MoWGe4 (Cmmm) was studied in vdW-DF3-opt1, where its volume equals 15.0 Å³ per atom.

Within DFT (PBEsol), Mg2Sb2O7 (C2/m) is found to have an energy of formation of -1.83 eV per atom.

Within rVV10, Sn3Pt2S8Se2 (P3m1) (-0.5% uniaxial strain along [11-20]) (remark: without LO-TO splitting) is found to have a top optical phonon of 331 cm⁻¹.

ZnAl2O4 spinel (Fd-3m) was studied in DFT (PBEsol), where its highest zone-centre vibration of the computed cell equals 751.4 cm⁻¹.

Ag$_2$TlNaTe$_2$ (P$\bar{3}$m1, #164) was studied in TM, where its mean electron mass equals 0.07 electron masses.

Ba$_4$AsP$_{11}$ (P1, #1) was studied in hybrid DFT (HSE06), where its volume equals 25.6 Å³ per atom.

Ir4P4Te3S (R3) (-3% biaxial strain in the (0001) plane) was studied in HISS (remark: without LO-TO splitting), where its top optical phonon equals 457 cm⁻¹.

Sn$_3$ScC$_3$N (Pm, #6) (on the lattice of GaSn3C3N) was studied in hybrid DFT (HSE06), where its computed band gap equals 2.41 eV.

HgBa$_2$P$_2$ (I4/mmm, #139) was studied in DFT (r2SCAN), where its volume equals 35.5 Å³ per atom.

Within MACE-MPA-0 (machine-learned potential), Zn$_3$AuPt$_2$ (P4/mmm, #123) is found to have a shear modulus (Hill average) of 45.62 GPa, a Young's modulus (Hill average) of 124.0 GPa, an elastic constant C11 of 216.1 GPa, an elastic constant C12 of 103.9 GPa, an elastic constant C13 of 127.5 GPa and an elastic constant C33 of 175.1 GPa.

CdSe (Fm-3m) (+1.2% biaxial strain in the (110) plane) was studied in hybrid DFT (HSE06), where its volume equals 23.3 Å³ per atom. Experiment gives unstrained CdSe (P63mc) a volume of 28.05 Å³/atom (diffraction).

V$_2$O$_5$ (P$\bar{1}$, #2) (at 6 GPa) was studied in DFT (PBEsol), where its volume equals 11.4 Å³ per atom. Experimentally, V2O5 (Pmmn) at ambient pressure has a volume of 12.65 Å³/atom (diffraction).

Within SevenNet-0 (machine-learned potential), Ta$_2$HfC$_3$ (Immm, #71) is found to have an energy of formation of -0.80 eV per atom.

PbCsBr$_3$ (I4/mcm, #140) was studied in DD-r²SCANH, where its computed band gap equals 3.29 eV.

MoTiS$_2$Te$_2$ (P3m1, #156) was studied in r²SCAN+D3(BJ)-ATM, where its energy of formation equals -0.84 eV per atom.

Fr2NbSeBr5 (I4mm) was studied in DFT (PBEsol), where its elastic constant C33 equals 15.80 GPa, its elastic constant C44 equals 6.59 GPa, its Poisson's ratio (Hill average) equals 0.284, its longitudinal speed of sound in a polycrystal equals 1.862 km/s, its transverse speed of sound in a polycrystal equals 1.022 km/s and its elastic Debye temperature equals 104.0 K.

BiLi$_4$K$_2$Sb (Pmm2, #25) was studied in DFT (PBEsol), where its hole mass (harmonic mean over directions) equals 0.251 m_e, its shear modulus (Hill average) equals 11.08 GPa, its Young's modulus (Hill average) equals 27.18 GPa, its Poisson's ratio (Hill average) equals 0.226 and its longitudinal speed of sound in a polycrystal equals 3.087 km/s.

Sr3InO (Pm-3m) (on the lattice of Ba3InO) was studied in hybrid DFT (HSE06), where its density of states within about 0.2 eV of the Fermi level equals 0.640 states/eV per atom.

Within mBEEF, Ge2Se3 (R-3m) (remark: doubtful: it includes the strain energy of another functional's geometry) is found to have an energy of formation of -0.09 eV per atom.

Within DFT (r2SCAN), Mo$_5$Ta (P2/m, #10) is found to have a density of states within about 0.4 eV of the Fermi level of 0.493 states/eV per atom and a highest zone-centre vibration of the computed cell of 276.6 cm⁻¹.

Within MACE-MPA-0 (machine-learned potential), SnMg$_3$Te$_4$ (R$\bar{3}$m, #166) is found to have a shear modulus (Hill average) of 23.96 GPa, a Young's modulus (Hill average) of 60.04 GPa, an elastic constant C11 of 69.38 GPa, an elastic constant C12 of 24.74 GPa, an elastic constant C13 of 26.41 GPa and an elastic constant C33 of 70.52 GPa.

Within SevenNet-0 (machine-learned potential), Mn5Cu (Cmmm) (remark: doubtful: it relaxed to a cell whose proportions differ from the given one's by over 8%) is found to have a lowest optical phonon at the zone centre (negative if imaginary) of -82.15 cm⁻¹.

Within DFT (PBEsol), Ti$_2$SiC (P4/mmm, #123) is found to have a bulk modulus of 166 GPa.

La$_5$Si (Cmmm, #65) was studied in hybrid DFT (HSE06) (remark: doubtful: it includes the strain energy of another functional's geometry), where its energy of formation equals -0.15 eV per atom.